Calculated properties

## Li2Si2O5 (Aem2)
r2SCAN meta-GGA results
volume: 11.5 Å³/atom
lab value: Li2Si2O5 (Ccc2): volume = 11.23 Å³/atom (293 K, diffraction)

## GaAlSiO4 (R3c)
r2SCAN meta-GGA results
volume: 15.7 Å³/atom

## Co2W (I4/mmm)
r2SCAN meta-GGA results
volume: 12.4 Å³/atom

## CuSbTeSe (R3m)
DFT (PBEsol) results
volume: 25.9 Å³/atom